Calculated properties

CsKSeF6 (P312), neutral Li interstitial, 27-atom cell by DD-r2SCANH (remark: doubtful: a hybrid seldom loses a moment, so this one has probably kept a false state from its start) -> calculated max. energy gap near E$_{F}$ 5.014 eV, calculated energy of the lowest unoccupied state relative to the highest occupied state 0.000 eV, net spin magnetisation per cell 0.000 μB, maximum local spin moment 0.000 μB
sphalerite-type cadmium selenide, strontium dopant on a cadmium site, 1 in every 16 substituted by ωB97X -> calculated max. energy gap near E$_{F}$ 5.538 eV, calculated energy of the lowest unoccupied state relative to the highest occupied state 5.538 eV; vs expt.: undoped CdSe (zinc blende, F-43m): band gap = 1.71 eV
Y$_{2}$ScN$_{3}$ (P-3m1), lanthanum dopant on an yttrium site, 1 in every 18 substituted by CAM-B3LYP -> calculated max. energy gap near E$_{F}$ 3.783 eV, calculated energy of the lowest unoccupied state relative to the highest occupied state 3.783 eV
Ca$_{4}$PAsBr$_{2}$ (P2/m) by DD-PBE0 -> calculated max. energy gap near E$_{F}$ 2.451 eV, calculated energy of the lowest unoccupied state relative to the highest occupied state 2.451 eV
Sc$_{6}$TeO$_{12}$ (R-3), yttrium dopant on a scandium site, 1 in every 12 substituted by LAK -> calculated max. energy gap near E$_{F}$ 4.651 eV, calculated energy of the lowest unoccupied state relative to the highest occupied state 4.651 eV
chalcopyrite cadmium germanium arsenide by HSE12s -> calculated max. energy gap near E$_{F}$ 0.547 eV, calculated energy of the lowest unoccupied state relative to the highest occupied state 0.547 eV; vs expt.: band gap = 0.57 eV
WCl$_{4}$ (tungsten tetrachloride) (C2/m), neutral chlorine vacancy defect (site 2 of 3), 40-atom supercell by HSE -> calculated max. energy gap near E$_{F}$ 0.471 eV, calculated energy of the lowest unoccupied state relative to the highest occupied state 0.341 eV, net spin magnetisation per cell 1 μB, maximum local spin moment 0.681 μB
Cd$_{3}$Hg$_{2}$Se$_{2}$Te$_{3}$ (Cm), neutral tellurium vacancy defect (next to 4 Cd), 30-atom supercell by evGW@r2SCAN -> calculated max. energy gap near E$_{F}$ 1.476 eV, calculated energy of the lowest unoccupied state relative to the highest occupied state 1.476 eV
8H-zinc sulfide by WC -> calculated max. energy gap near E$_{F}$ 1.907 eV, calculated energy of the lowest unoccupied state relative to the highest occupied state 1.907 eV; vs expt.: band gap = 3.83 eV (8H)
W$_{3}$MoSe$_{3}$Te$_{5}$ (Cm), neutral tellurium vacancy defect (site 2 of 5), 24-atom supercell by HSE -> calculated max. energy gap near E$_{F}$ 0.811 eV, calculated energy of the lowest unoccupied state relative to the highest occupied state 0.811 eV
GeSiN$_{2}$O (Pmm2), neutral oxygen vacancy defect (next to 2 Si), 40-atom supercell by DD-r2SCANH -> calculated max. energy gap near E$_{F}$ 6.072 eV, calculated energy of the lowest unoccupied state relative to the highest occupied state 6.072 eV
CaGe$_{2}$O$_{5}$ (Pbam), gold dopant on a germanium site (6-fold site), 1 in every 8 substituted by GW (G0W0 from r2SCAN) -> calculated max. energy gap near E$_{F}$ 2.044 eV, calculated energy of the lowest unoccupied state relative to the highest occupied state 2.044 eV
Rb4MnBr6 (R-3c), neutral Rb vacancy (8-fold site), 44-atom cell by HSE -> calculated max. energy gap near E$_{F}$ 4.188 eV, calculated energy of the lowest unoccupied state relative to the highest occupied state 0.059 eV, net spin magnetisation per cell 19 μB, maximum local spin moment 4.640 μB
ordered BeSe$_{0.25}$Te$_{0.75}$ (P-4m2) by DFT-LDA (remark: doubtful: the pseudopotential, basis or grid may have caused an error) -> calculated max. energy gap near E$_{F}$ 2.890 eV, calculated energy of the lowest unoccupied state relative to the highest occupied state 2.890 eV
MgZn$_{3}$S$_{2}$Te$_{2}$ (Pm) by SCAN0 -> calculated max. energy gap near E$_{F}$ 2.495 eV, calculated energy of the lowest unoccupied state relative to the highest occupied state 2.495 eV
GaP (gallium phosphide) (R-3m), neutral hydrogen interstitial, 28-atom supercell by GGA-PBEsol -> calculated max. energy gap near E$_{F}$ 0.589 eV, calculated energy of the lowest unoccupied state relative to the highest occupied state 0.000 eV; vs expt.: undoped GaP (phase not stated): band gap = 2.3 eV (rounded value)
Sr$_{2}$CdAs$_{2}$ (Cmc2$_{1}$) by PBE0 -> calculated max. energy gap near E$_{F}$ 1.790 eV, calculated energy of the lowest unoccupied state relative to the highest occupied state 1.790 eV
SnSi$_{5}$C$_{6}$ (R3), antimony dopant on a silicon site (site 2 of 3), Sb doping level: 20% by optB88-vdW -> calculated max. energy gap near E$_{F}$ 2.098 eV, calculated energy of the lowest unoccupied state relative to the highest occupied state 0.000 eV
Ba$_{3}$Ti$_{2}$SnO$_{9}$ (Cmm2), neutral barium-on-titanium antisite, 30-atom supercell by r2SCAN+D3(BJ)-ATM -> calculated max. energy gap near E$_{F}$ 3.459 eV, calculated energy of the lowest unoccupied state relative to the highest occupied state 3.459 eV
zinc-blende beryllium selenide (F-43m) by GGA-PBEsol -> calculated max. energy gap near E$_{F}$ 2.459 eV, calculated energy of the lowest unoccupied state relative to the highest occupied state 2.459 eV; vs expt.: band gap = 4.0 eV
AlPSiS, neutral Si vacancy in a sheet, 48-atom cell by HSE -> calculated max. energy gap near E$_{F}$ 1.543 eV, calculated energy of the lowest unoccupied state relative to the highest occupied state 0.727 eV, net spin magnetisation per cell 2 μB, maximum local spin moment 0.200 μB
Mg2Cd3Se2Te3 (Cm), Bi substituting for Te (site 2 of 3), 1 in 9 by GGA-PBEsol -> calculated max. energy gap near E$_{F}$ 0.510 eV, calculated energy of the lowest unoccupied state relative to the highest occupied state 0.000 eV
Ga7P3As4 (Imm2), neutral As vacancy (site 4 of 4), 28-atom cell by MS-PBEl -> calculated max. energy gap near E$_{F}$ 0.214 eV, calculated energy of the lowest unoccupied state relative to the highest occupied state 0.000 eV
defect chalcopyrite manganese gallium selenide by HSE -> calculated max. energy gap near E$_{F}$ 2.476 eV, calculated energy of the lowest unoccupied state relative to the highest occupied state 2.476 eV, maximum local spin moment 4.478 μB; vs expt.: band gap = 2.67 eV (defective chalcopyrite, single crystal, 0 K, temperature-dependent optical absorption), ordered moment = 4.8 μB (for Mn, neutron powder diffraction at 4.2 and 3 K)
MgCd$_{3}$S$_{3}$Se (Pm), neutral hydrogen interstitial, 32-atom supercell by HSE -> calculated max. energy gap near E$_{F}$ 2.114 eV, calculated energy of the lowest unoccupied state relative to the highest occupied state 0.000 eV
Cd$_{2}$Zn$_{5}$S$_{6}$Te (R3m) by r²SCAN -> calculated max. energy gap near E$_{F}$ 0.550 eV, calculated energy of the lowest unoccupied state relative to the highest occupied state 0.550 eV
ZrSn$_{2}$S$_{3}$Se$_{3}$ (P3m1) by r2SCAN-L -> calculated max. energy gap near E$_{F}$ 0.704 eV, calculated energy of the lowest unoccupied state relative to the highest occupied state 0.704 eV
RbKMg$_{2}$H$_{6}$ (P4/mmm), neutral potassium vacancy defect, 40-atom supercell by WC -> calculated max. energy gap near E$_{F}$ 2.282 eV, calculated energy of the lowest unoccupied state relative to the highest occupied state 0.000 eV
SrSn$_{5}$Te$_{6}$ (C2/m) by r²SCAN -> calculated max. energy gap near E$_{F}$ 0.581 eV, calculated energy of the lowest unoccupied state relative to the highest occupied state 0.581 eV
YSc2N3 (Pmmn) by HSE12s -> calculated max. energy gap near E$_{F}$ 1.065 eV, calculated energy of the lowest unoccupied state relative to the highest occupied state 1.065 eV
TiClI$_{2}$ (Cmcm) by HSE06+D3(BJ) -> calculated max. energy gap near E$_{F}$ 1.693 eV, calculated energy of the lowest unoccupied state relative to the highest occupied state 1.693 eV, maximum local spin moment 0.872 μB
AgTaF6 (P42/mcm), Cl substituting for F (site 1 of 2), 1 in 24 by DD-r2SCANH -> calculated max. energy gap near E$_{F}$ 6.901 eV, calculated energy of the lowest unoccupied state relative to the highest occupied state 6.901 eV